## MnCo<sub>3</sub> (space group Pm-3m, #221)
DFT-PBEsol results
volume: 10.1 Å³/atom

## BaSrMn2O6 (space group P-6m2), -1.2% uniaxial strain along [1-100]
DFT-r2SCAN results
remark: not the ground state
mean electron effective mass: 0.95 m_e

## ReMoSe4 (space group P21/m)
rev-vdW-DF2 results
remark: doubtful: it includes the strain energy of another functional's geometry
formation energy: -0.42 eV/atom

## ordered Ge<sub>0.5</sub>Si<sub>0.5</sub>O<sub>2</sub> (space group Cc, #9), (100) in-plane biaxial strain of +2%, no out-of-plane cell relaxation
BLYP results
mean electron effective mass: 0.54 m_e

## InGa3Sb4 (space group Pmm2)
PET-OMAD-S (machine-learned potential) results
shear modulus (Hill average): 24.17 GPa
Young's modulus (Hill average): 61.83 GPa
Poisson's ratio (Hill average): 0.279
Vickers hardness (empirical estimate): 3.650 GPa
longitudinal speed of sound in a polycrystal: 3.746 km/s
transverse speed of sound in a polycrystal: 2.074 km/s

## Sr<sub>3</sub>HfTi<sub>2</sub>O<sub>9</sub> (space group P4/mmm, #123), at 7.5 GPa
DFT-PBEsol results
lattice constant a: 3.930 Å
lattice constant c: 11.70 Å
density: 6.261 g/cm³
mean distance to the nearest neighbour: 2.094 Å
shortest distance from O to its first shell of neighbours: 1.894 Å
longest distance from O to its first shell of neighbours: 2.047 Å

## Li (space group Im-3m)
PET-OMAD-S (machine-learned potential) results
bulk modulus: 13 GPa
experiment: bulk modulus = 12.4 GPa (from measured elastic constants)

## In<sub>4</sub>Al<sub>2</sub>P<sub>3</sub>Sb<sub>3</sub> (space group P3m1, #156), +0.75% strain applied along the [0001] axis
DFT-PBEsol results
volume: 28.2 Å³/atom

## Co (space group Fm-3m)
optB88-vdW results
elastic constant C12: 175.7 GPa
elastic constant C44: 142.0 GPa
largest spin moment on one atom: 1.613 μB
experiment: C12 = 160 GPa (298 K), C44 = 92 GPa (298 K); Co (cubic close-packed (fcc), nanocrystalline, Fm-3m): ordered moment = 1.8 μB (film, 21.6 nm, for Co, 300 K, SQUID magnetometry)

## ordered In<sub>0.5</sub>Ga<sub>1.5</sub>O<sub>3</sub> (space group R3, #146), biaxially strained by +2% in the (0001) plane
GFN1-xTB (tight binding) results
volume: 11.3 Å³/atom

## fluorite-type CoSi<sub>2</sub>, biaxially strained by +1.5% in the (001) plane
DFT-PBE results
lowest optical phonon at the zone centre (negative if imaginary): 306.2 cm⁻¹

## PtPdGeSi (space group Pm, #6)
DFT-PBEsol results
density: 10.84 g/cm³
mean distance to the nearest neighbour: 2.460 Å
lattice constant a: 5.678 Å
lattice constant b: 3.571 Å
lattice constant c: 6.077 Å
β of the conventional cell: 90.01 °

## PbHgSTe (space group P4/mmm)
PET-OMAD-S (machine-learned potential) results
lowest optical phonon at the zone centre (negative if imaginary): -66.73 cm⁻¹

## Al8P3As5 (space group R3m)
DFT-PBEsol results
mean electron effective mass: 0.32 m_e

## Ag (space group Fm-3m)
GFN1-xTB (tight binding) results
bulk modulus: 113 GPa
experiment: bulk modulus = 103.6 GPa

## Ta<sub>2</sub>Si<sub>3</sub>C<sub>3</sub>Sn<sub>2</sub> (space group R3m, #160)
DFT-r2SCAN results
remark: doubtful: it includes the strain energy of another functional's geometry
formation energy: 0.52 eV/atom

## AuCo2Sn (space group P-6m2), spins alternating (0001) planes
DFT-PBEsol results
lattice constant a: 3.917 Å
lattice constant c: 4.780 Å
density: 11.34 g/cm³
mean distance to the nearest neighbour: 2.437 Å

## Nb<sub>3</sub>WSe<sub>8</sub> (space group Imm2, #44)
GFN1-xTB (tight binding) results
remark: doubtful: this method may have relaxed the cell to another structure than the given one
volume: 18.9 Å³/atom

## Ca<sub>2</sub>Cd<sub>2</sub>AlAs (space group P-6, #174), (0001) in-plane biaxial strain of +1%, no out-of-plane cell relaxation
DFT-PBEsol results
mean distance to the nearest neighbour: 2.892 Å
shortest distance from Al to its first shell of neighbours: 2.751 Å
longest distance from Al to its first shell of neighbours: 3.167 Å

## ScYAl2N4 (space group Pm)
PET-MAD-S 1.6 (machine-learned potential) results
shear modulus (Hill average): 56.39 GPa
Young's modulus (Hill average): 151.0 GPa

## NbTiO<sub>4</sub> (space group Cmmm, #65)
DFT-PBE results
density of states within about 0.2 eV of the Fermi level: 0.598 states/eV per atom

## HfNbC<sub>2</sub> (space group Fmmm, #69)
DFT-PBE results
density: 10.35 g/cm³
mean distance to the nearest neighbour: 2.265 Å
lattice constant a: 6.442 Å
lattice constant b: 9.127 Å
lattice constant c: 12.90 Å

## ordered Sn<sub>0.5</sub>Ge<sub>0.5</sub>TiO<sub>4</sub> (space group Pmmm, #47), +1.6% strain along [001], no Poisson relaxation
DFT-HSE06 results
computed smallest direct gap: 3.011 eV

## YScIn<sub>2</sub>N<sub>4</sub> (space group R-3m, #166), -4.5% strain applied along the [11-20] axis
DFT-r2SCAN results
volume: 12.5 Å³/atom

## ZnCr<sub>2</sub>O<sub>4</sub> (space group Fd-3m, #227), (001) in-plane biaxial strain of +2.4%, no out-of-plane cell relaxation
DFT-PBEsol results
remark: not the ground state
lowest optical phonon at the zone centre (negative if imaginary): 159.4 cm⁻¹

## VPt2NiSi2 (space group Pmc21)
SevenNet-0 (machine-learned potential) results
remark: without LO-TO splitting
highest zone-center phonon frequency: 373 cm-1

## wurtzite InN (space group P6<sub>3</sub>mc, #186), biaxially strained by +1% in the (0001) plane
GFN1-xTB (tight binding) results
remark: without LO-TO splitting
highest zone-center phonon frequency: 426 cm-1
experiment: InN (F-43m): highest zone-centre phonon = 457 cm⁻¹ (film, Raman scattering)

## Pb<sub>2</sub>HgSn<sub>2</sub>Te<sub>5</sub> (space group P4mm, #99), at 4 GPa
DFT-r2SCAN results
volume: 29.4 Å³/atom

## cubic double perovskite WMnSr$_{2}$O$_{6}$
AM05 results
density of states within about 0.2 eV of the Fermi level: 0.230 states/eV per atom
spin polarisation near the Fermi level: 23.19 %
largest spin moment on one atom: 4.229 μB
experiment: WMnSr2O6 (P21/c): ordered moment = 4.54 μB (for Mn, 2.4 K, neutron powder diffraction)

## Bi<sub>2</sub>Te<sub>2</sub>Se, nanosheet, in-plane ε<sub>xx</sub> = ε<sub>yy</sub> = +2%
HSE06@PBE results
computed band gap: 1.15 eV

## CeNiSn (space group Pnma, #62), optimized starting from the Pna2_1 phase
DFT (LDA) results
density of states within about 0.4 eV of the Fermi level: 2.127 states/eV per atom

## ordered Zr<sub>0.5</sub>Ti<sub>0.5</sub>O<sub>2</sub> (space group P2<sub>1</sub>2<sub>1</sub>2, #18), (010) in-plane biaxial strain of -1.5%, no out-of-plane cell relaxation
GLLB-SC results
computed band gap: 4.94 eV
experiment: unstrained Zr0.5Ti0.5O2 (alloy, Pbcn): band gap = 3.65 eV (diffuse reflectance at room temperature)